First-principles data

| formula | space group | system | experimental value | theory | volume [Å³/atom] |
|---|---|---|---|---|---|
| SiO2 (silicon(IV) oxide) | I-4m2 | +0.75% biaxial strain in the (100) plane | unstrained SiO2 (P3221): volume 12.54 Å³/atom (diffraction) | Vashishta (force field) | 20.8 |
| Sr2IrO4 (distrontium iridium tetroxide) | I4/mmm | at 6 GPa | Sr2IrO4 (I41/acd) at ambient pressure: volume 13.89 Å³/atom (diffraction) | SevenNet-0 (machine-learned potential) | 13.7 |
| GeTiO4 | P312 | -1% biaxial strain in the (0001) plane | - | DFT-r2SCAN | 20.8 |
| Ag2MgHfSe4 | P-3m1 | - | - | DFT-PBEsol | 24.1 |
| ZrTi3O8 | C222 | +2.4% biaxial strain in the (010) plane | - | GFN1-xTB (tight binding) | 11.0 |
| NbSnS2Se2 | P2/m | -1.6% biaxial strain in the (100) plane | - | PBE+D3(BJ) | 22.1 |
| Mg2CdZn3O6 | Cm | -0.75% uniaxial strain along [001] | - | DFT-PBEsol | 12.4 |
| Ga6SbAs5 | P3m1 | +4.5% biaxial strain in the (11-20) plane | - | MS2 | 25.5 |
| Ti3WAl8 | Amm2 | - | - | DFT-r2SCAN | 15.5 |
| CdSnTe2 | Cmmm | - | - | DFT-PBE | 30.4 |
| AlB5N6 | Cm | - | - | MACE-MPA-0 (machine-learned potential) | 6.6 |
| Li6In5Al | P3m1 | at 5 GPa | - | DFT-PBE | 17.6 |
| Li2NiIn | F-43m | - | - | PW91 | 15.0 |
| HPTe3 | R-3 | - | - | PET-OMat-S (machine-learned potential) | 22.4 |
| Al3PAs2 | Cmc21 | - | - | GFN1-xTB (tight binding) | 21.5 |
| ordered HgSe0.5Te0.5 | P3m1 | -1.2% uniaxial strain along [11-20] | - | Stillinger-Weber (force field) | 30.7 |
| NbWCr2N2 | P4mm | - | - | DFT-PBE | 11.0 |
| B1 rubidium chloride | - | -3% biaxial strain in the (001) plane | unstrained RbCl (Fm-3m): volume 35.60 Å³/atom (diffraction) | DFT-PBE | 35.7 |
| ScAlIn2O6 | R3 | -4.5% uniaxial strain along [0001] | - | DFT-PBE | 11.4 |
| ordered SnS0.6Se1.4 | P3m1 | +1.5% biaxial strain in the (0001) plane | - | DFT (LDA) | 23.9 |
| BaMnSb2 | I4/mmm | at 2 GPa | BaMnSb2 (I4/mmm) at ambient pressure: volume 31.22 Å³/atom (diffraction) | DFT-r2SCAN | 29.6 |
| GeBiSbSe4 | I-4m2 | at 4 GPa | - | DFT-PBEsol | 24.7 |
| GeSi2C3 | P3m1 | - | - | DFT-PBE | 11.1 |
| ordered CdTe0.75Se0.25 | P-43m | - | - | DFT-PBEsol | 32.7 |